Calculations on CrTiZrN3 in Imm2 with PBE yield a magnetic moment of 0.37 μB/atom.
Calculations on CuMnNiF6 in P42nm with r2SCAN yield a magnetic moment of 0.00 μB/atom.
With PBEsol, we obtain for tetrataenite (NiFe) (biaxially strained by -1.5% in the (001) plane) a magnetic moment of 1.53 μB/atom. As measured, unstrained NiFe (alloy, Fm-3m) has a saturation moment per atom of 1.64 μB (magnetic induction).
With PBEsol, we obtain for Ta4Co6RuCu in Cm a magnetic moment of 0.18 μB/atom.
Calculations on Ir$_{3}$VO$_{6}$ in R3, rhombohedral with rev-vdW-DF2 yield a magnetic moment of 0.20 μB/atom.
With PBEsol, we obtain for Co2Pd in Cmcm (spins ferromagnetic) a magnetic moment of 1.26 μB/atom.
Calculations on Mn$_{3}$ZnN in Pm$\bar{3}$m, cubic (biaxially strained by -2% in the (001) plane) with PBE yield a magnetic moment of 0.74 μB/atom.
Calculations on W$_{3}$VS$_{7}$Se in P3m1, trigonal (biaxially strained by +2% in the (0001) plane) with PBE yield a magnetic moment of 0.07 μB/atom.
Calculations on Co$_{2}$Pt$_{3}$PdNi$_{2}$ in Pmm2, orthorhombic (biaxially strained by -3% in the (100) plane) with PBE yield a magnetic moment of 0.82 μB/atom.
Calculations on MgV2C4O12 in C2 with r2SCAN yield a magnetic moment of 0.21 μB/atom.
Calculations on Mo$_{2}$Fe$_{2}$N in P4/mmm, tetragonal with r2SCAN yield a magnetic moment of 0.65 μB/atom.
With LDA, we obtain for CoNi$_{2}$Cu$_{2}$ in R3m, rhombohedral (at a pressure of 5 GPa) a magnetic moment of 0.41 μB/atom.
With PBE+U, we obtain for Rb$_{4}$Cd$_{3}$MnF$_{12}$ in R$\bar{3}$m, rhombohedral a magnetic moment of 0.25 μB/atom.
With PBEsol+U, we obtain for KFeF$_{3}$ in I4/mcm, tetragonal a magnetic moment of 0.80 μB/atom.
With PBEsol, we obtain for Fe$_{3}$SO$_{6}$ in R3, rhombohedral a magnetic moment of 0.40 μB/atom.
Calculations on Li$_{3}$FeN$_{2}$ in Ibam, orthorhombic with rSCAN yield a magnetic moment of 0.38 μB/atom.
With LDA, we obtain for CoPd$_{2}$Ni in P3m1, trigonal a magnetic moment of 0.77 μB/atom.
Calculations on Li2FeMn3O8 in R3m with PBEsol yield a magnetic moment of 0.28 μB/atom.
With RPBE+U, we obtain for LiGdSe$_{2}$ in R$\bar{3}$m, rhombohedral a magnetic moment of 1.75 μB/atom.
With PBE, we obtain for Cr23B2C4 in Imm2 a magnetic moment of 0.00 μB/atom.
Calculations on VMn$_{3}$O$_{6}$ in Cmmm, orthorhombic with r2SCAN yield a magnetic moment of 1.31 μB/atom.
With PBE, we obtain for FeIrPt₂ in Fm3̄m a magnetic moment of 0.80 μB/atom.
With PBEsol, we obtain for KCrSe$_{2}$ in R$\bar{3}$m, rhombohedral (biaxially strained by +1.5% in the (0001) plane) a magnetic moment of 0.75 μB/atom. When unstrained KCrSe2 (R-3m) is measured, the saturation moment per atom is 0.6825 μB (in a saturating field, 2 K, vibrating-sample magnetometry).
With r2SCAN+rVV10, we obtain for VMoTe$_{4}$ in P$\bar{6}$m2, hexagonal a magnetic moment of 0.17 μB/atom.